Simulation summary

K8NbMo7O24 [Pm-3m] was studied in r2SCAN, where its total magnetic moment per atom equals 0.00 μ_B/atom.

orthorhombic Pb3SbTe2 [Immm, #71] was studied in r²SCAN+rVV10, where its ΔH_f equals -0.27 eV atom⁻¹.

Within HSE06+D3, beta-GaTe is found to have an atomic volume of 28.8 Å^3/atom. Experimentally, GaTe (C2/m) has a volume of 29.94 Å³/atom (diffraction).

the triclinic Hf3TiO8(11-2) surface [P-1, #2] was studied in r2SCAN, where its surface formation energy equals 1.26 J m-2.